Q: What does MACE-MPA-0 (machine-learned potential) give for K2NiF4-type SnBa2O4?
A: The volume is 17.0 Å³ per atom.
Experimentally, SnBa2O4 (I4/mmm) has a volume of 16.17 Å³/atom (diffraction).

Task: estimate the MACE-MPA-0 (machine-learned potential) result for TaPt in P4/mmm.
Answer: volume 16.4 Å³ per atom

Task: estimate the MS2 result for cubic RhRu7 in Fm-3m, #225.
Answer: volume 13.3 Å³ per atom

Q: What does HSE12 give for Cd3Pt4In in I4/mmm?
A: The volume is 17.1 Å³ per atom.

Q: What does r2SCAN give for Sn2HgO2Cl2 in C2/m?
A: The volume is 22.5 Å³ per atom.

Q: What does PET-OMAD-S (machine-learned potential) give for beta-PbF2?
A: The volume is 17.1 Å³ per atom.
Experimentally, it has a volume of 17.38 Å³/atom (diffraction).

Task: estimate the r2SCAN result for rhombohedral ZnCu3MnHf in R3m, #160 (remark: not the ground state).
Answer: volume 14.0 Å³ per atom

Task: estimate the PET-OMat-S (machine-learned potential) result for trigonal GePb2C2Sn in P3m1, #156.
Answer: volume 22.2 Å³ per atom

Task: estimate the r2SCAN result for TiMoC in R-3m.
Answer: volume 12.7 Å³ per atom

Q: What does r2SCAN give for tetragonal Mg2SrH6 in P4/mmm, #123 (at 4 GPa)?
A: The volume is 11.7 Å³ per atom.

Task: estimate the rVV10 result for ZrHfS3Se in P3m1.
Answer: volume 23.6 Å³ per atom

Task: estimate the vdW-DF-cx result for tetragonal AlScSi in I41md, #109.
Answer: volume 18.2 Å³ per atom